Simulation summary

At the PBEsol level, ScMnIr4 (F-43m) (remark: not the ground state) shows a formation energy of -0.2 eV per atom. At the PBEsol level, SrFeSb$_2$O$_6$ (R3) (same cell size and shape as CaFeSb$_2$O$_6$) shows an incompressibility of 76 GPa. At the HISS level, C4H10Cl2N10Zn (C2/c) (at 16 GPa) shows an electron effective mass of 2.49 m0. At the PET-MAD-S 1.6 (machine-learned potential) level, TiIr$_2$ (Fd-3m) (remark: without LO-TO splitting) shows a highest optical phonon frequency at Γ of 307 1/cm. At the PBEsol level, Nb$_4$AlGeC$_2$ (P-6m2) shows a frequency of the lowest Γ-point optical mode (negative values denote imaginary frequencies) of 91.67 1/cm. According to r2SCAN, Ge$_2$Pb$_7$C$_3$ (Cm) has an atomic volume of 25 Å³ per atom. At the r2SCAN level, GdAu$_2$Mg (Fm-3m) shows an elastic modulus C$_{12}$ of 73.81 GPa, an elastic modulus C$_{44}$ of 2.73 GPa, a highest spin magnetic moment among all atomic sites of 7.137 μ_B, a Poisson's ratio (Hill) of 0.459, an aggregate compressional wave velocity V$_P$ of 2.941 km s⁻¹ and an isotropic aggregate V$_S$ of 0.806 km s⁻¹. At the LDA level, BaCaAg$_2$Te$_2$F$_2$ (P4mm) shows a formation energy of -2.1 eV per atom. According to HSE06, EuPt$_4$Ag (F-43m) (remark: not the ground state) has a formation energy of -0.6 eV per atom. According to r2SCAN, ZrSiS (P4/nmm) (biaxial ε$_∥$ = -3%, (110) plane) has an atomic volume of 16 Å³ per atom. In the lab, unstrained ZrSiS (P4/nmm) shows a volume of 16.95 Å³/atom (diffraction). At the B1WC level, Al$_4$B$_2$N$_2$As$_3$P (P1) shows a calculated bandgap energy of 1.0 eV. According to HSE06, Cs$_2$PbHgCl$_6$ (P4/mmm) (P4/mmm ordering, 33% unlike pairs) has an atomic volume of 34 Å³ per atom. At the MS1 level, Mg$_2$SnCdSe$_4$ (C2/m) (same cell size and shape as Mg$_2$SnZnSe$_4$) shows a calculated direct band gap of 1.882 eV. At the rev-vdW-DF2 level, LaFI$_2$ (R3m) shows a formation energy of -2.7 eV per atom. At the HSE06 level, NiAs-type TiTe (P6$_3$/mmc) (external pressure of 1.5 GPa) shows a density of states within about 0.2 eV of the Fermi energy of 0.409 states/eV per atom and an average electron speed at the Fermi level of 2.777 10⁵ m/s. According to PBEsol+DMFT, Co5Si (P-3m1) has a largest persistent d-electron local moment in the paramagnet of 1.415 μ_B, a largest instantaneous d-shell moment m$_{inst}$ of 1.796 μ_B and a quasiparticle mass enhancement factor m*/m$_b$ of 2.882. According to PBEsol, Ti$_3$Ag$_3$Au (Cmmm) (biaxial ε$_∥$ = -2.4%, (010) plane) has an atomic volume of 16 Å³ per atom. At the r2SCAN level, Pd8SeS (P-4) (+0.8% uniaxial strain along [100]) shows a calculated bandgap energy of 0.0 eV. According to EAM (force field), CoNi5 (P-62m) (-1% biaxial strain in the (0001) plane) has an energy difference ΔE with respect to the unstrained lattice of 2.750 meV per atom and a mean in-plane stress σ$_∥$ (positive = tensile) of -4.091 GPa. According to PBEsol, Mg$_2$MnSe$_3$ (Imm2) has an atomic volume of 26 Å³ per atom. According to r2SCAN, HfTi$_3$C$_3$Si (R3m) (uniaxially strained by +0.5% along [0001]) has a lattice parameter a of 3.138 Å, a unit cell dimension c of 34.66 Å, a D$_{calc}$ of 6.508 g cm⁻³, a mean nearest-neighbour distance of 2.218 Å, a shortest Ti–neighbor distance in the first coordination shell of 2.101 Å and a longest Ti–X distance (X = first-shell neighbor) of 2.248 Å. At the r²SCAN+D3(BJ) level, LaSeCl (Pmmn) shows a hole effective mass (harmonic mean over directions) of 0.697 m0. According to r2SCAN, AuCu$_3$ (I4/mmm) (uniaxially strained by +4.5% along [001]) has a density of states within about 0.2 eV of the Fermi energy of 0.267 states/eV per atom, an average electron speed at the Fermi level of 11.00 10⁵ m/s, an energy difference ΔE with respect to the unstrained lattice of 6.420 meV per atom and a uniaxial stress (+ tensile, − compressive) of 3.864 GPa. At the PBEsol level, PtPd$_{15}$ (P-6m2) shows a frequency of the lowest Γ-point optical mode (negative values denote imaginary frequencies) of 46.02 1/cm.